First-principles data

compound	space group	system	functional	result	observed
cadmium beryllium sulfide CdBeS<sub>2</sub>	I-42d	-	r2SCAN	donor level depth E<sub>C</sub> − E<sub>D</sub> (hydrogenic model) 54.7 meV; effective Bohr radius of a hydrogenic donor 14.8 Å; effective static dielectric constant seen by a point charge 8.9	-
tungsten oxide W<sub>2</sub>O<sub>7</sub>	R3	-	r2SCAN	atomic volume 15 Å³/atom	W2O7 (Fd-3m): volume 14.77 Å³/atom (diffraction)
zirconium diarsenide	Pnnm	-	r2SCAN	density ρ 6.75 g/cm3; energy above the lowest-energy combination of other phases 48 meV/atom; cohesive energy (E<sub>coh</sub>) 4.72 eV/atom; DOS at E<sub>F</sub> 0.09 per eV per atom	-
SbAsSeS2	P21/c	-	DD-r²SCANH with spin-orbit coupling	energy by which the lowest direct gap exceeds the band gap with the DD-r2SCANH functional 0.25 eV	-
barium bismuth oxide Ba<sub>2</sub>Bi<sub>2</sub>O<sub>5</sub>	P2<sub>1</sub>/c	hydrogen interstitial defect	the study of a defect (r²SCAN, against HSE06's band edges, with one trapped carrier's self-interaction removed)	defect formation enthalpy at mid-gap E<sub>F</sub> under the growth conditions most favourable to the defect 0.03 eV	-
yttrium copper oxide YCu<sub>6</sub>O<sub>8</sub>	Fm-3m	-	r2SCAN	atomic volume 13 Å³/atom	-
CuRhTe4	P2/m	-	r²SCAN+D4	atomic volume 25 Å³/atom	-
nickel palladium gallium silicide Ni<sub>2</sub>Pd<sub>4</sub>GaSi<sub>5</sub>	P2<sub>1</sub>	neutral nickel vacancy defect, Ni-rich	r2SCAN	ΔE<sub>f</sub> 1.9 eV	-
zirconium tantalum zinc carbide Zr<sub>3</sub>Ta<sub>2</sub>Zn<sub>3</sub>C	P6<sub>3</sub>/mcm	(21-30) surface plane	PBEsol	WF 4.5 eV	-
strontium magnesium osmium silicide Sr<sub>2</sub>MgOsSi<sub>2</sub>	P4/nmm	-	r2SCAN	atomic volume 24 Å³/atom	-
LuTh<sub>2</sub>GeSi<sub>4</sub>	Amm2	-	HSE06	density ρ 8.14 g/cm3; energy above the lowest-energy combination of other phases 52 meV/atom	-
TcIn26P26Se	F-43m	-	r²SCAN+rVV10	formation enthalpy -0.3 eV/atom	-
Ca4As2O	Pnma	-	HSE06	calculated bandgap energy 1.4 eV	-
LiB<sub>6</sub>C	Amm2	-	r²SCAN+rVV10	atomic volume 7 Å³/atom	-
Ta-Mn-Ru compound TaMnRu<sub>2</sub>	Fm-3m	elements: metals	r2SCAN	lowest E<sub>f</sub> (antisite pair) 0.05 eV	-
BaAl<sub>2</sub>O(BO<sub>3</sub>)<sub>2</sub>	R32	-	HSE06	calculated bandgap energy 6.4 eV	optical gap 6.19 eV
Zn<sub>16</sub>ReP<sub>7</sub>N<sub>24</sub>	Pm	gap: own, wavelength: 589, thickness: 500	r²SCAN with independent particles and r²SCANh's gap	polarization anisotropy of the absorption onset 0.42 eV; absorption coefficient at 589 nm 0.02 per μm; photovoltaic efficiency limit for an absorber thickness of 500 nm 4.0 %; electronic contribution to the relative permittivity at the independent-particle level 5.10	-
Nd-Th-Pt compound Nd<sub>2</sub>ThPt<sub>2</sub>	C2/m	-	r2SCAN	K<sub>0</sub> 66 GPa	-
Y-Fe-Al compound YFeAl<sub>2</sub>	Cmcm	elements: metals	r2SCAN	lowest E<sub>f</sub> (antisite pair) 0.49 eV	-
hafnium lead boride Hf<sub>6</sub>Pb<sub>4</sub>B<sub>3</sub>	P-3m1	-	r2SCAN	formation enthalpy -0.4 eV/atom	-
K<sub>3</sub>Nb<sub>2</sub>O<sub>6</sub>F	I4/mmm	-	r2SCAN	formation enthalpy -2.8 eV/atom	-
lanthanum cobalt nitride LaCoN	P4<sub>2</sub>/mmc	-	r2SCAN	net magnetization 0.0 μ_B/atom	-
Ca<sub>4</sub>Sc<sub>7</sub>HfZr<sub>4</sub>AsS<sub>23</sub>	P1	-	DD-r²SCANH with spin-orbit coupling	energy by which the lowest direct gap exceeds the band gap with the DD-r2SCANH functional 0.03 eV	-
K-Ba compound K<sub>2</sub>Ba	P6<sub>3</sub>/mmc	-	r²SCAN+rVV10	density ρ 1.67 g/cm3; cohesive energy (E<sub>coh</sub>) 1.31 eV/atom; DOS at E<sub>F</sub> 0.756 per eV per atom	-
calcium cerium aluminum oxide CaCeAlO<sub>4</sub>	I4mm	-	r²SCAN+U	shear modulus 91 GPa; Young's modulus 232 GPa	-
Ca2AuGe3	Fmmm	-	r2SCAN	density ρ 6.06 g/cm3; energy above the lowest-energy combination of other phases 4 meV/atom; cohesive energy (E<sub>coh</sub>) 3.87 eV/atom; DOS at E<sub>F</sub> 0.13 per eV per atom	-
chromium molybdenum oxide Cr<sub>3</sub>Mo<sub>2</sub>O<sub>12</sub>	Pbcn	-	r2SCAN	formation enthalpy -2.1 eV/atom	-
cadmium platinum oxide CdPt<sub>3</sub>O<sub>6</sub>	Cmmm	-	HSE06	calculated bandgap energy 1.2 eV	-
Na2Mo3Te4	P-1	-	r²SCAN+rVV10	density ρ 6.25 g/cm3; energy above the lowest-energy combination of other phases 57 meV/atom; cohesive energy (E<sub>coh</sub>) 3.89 eV/atom	-
magnesium cadmium zinc telluride Mg<sub>2</sub>CdZnTe<sub>4</sub>	P-42m	-	r²SCAN+rVV10	density ρ 4.73 g/cm3; energy above the lowest-energy combination of other phases 14 meV/atom; cohesive energy (E<sub>coh</sub>) 2.85 eV/atom	-
BaTiNb<sub>2</sub>Ge<sub>2</sub>Sb<sub>2</sub>	Fmmm	-	r²SCAN+rVV10	K<sub>0</sub> 68 GPa	-
barium tantalum oxide Ba<sub>7</sub>Ta<sub>8</sub>O<sub>24</sub>	P-3m1	-	r2SCAN	density ρ 8.42 g/cm3; energy above the lowest-energy combination of other phases 72 meV/atom; cohesive energy (E<sub>coh</sub>) 6.88 eV/atom; DOS at E<sub>F</sub> 0.19 per eV per atom	-